- Mg2SiO4 (Fd-3m), +0.8% biaxial strain in the (001) plane: PET-MAD-S 1.6 (machine-learned potential) volume per atom 9 Å³ per atom [experimental value: unstrained Mg2SiO4 (Fd-3m): volume 9.36 Å³/atom (diffraction)]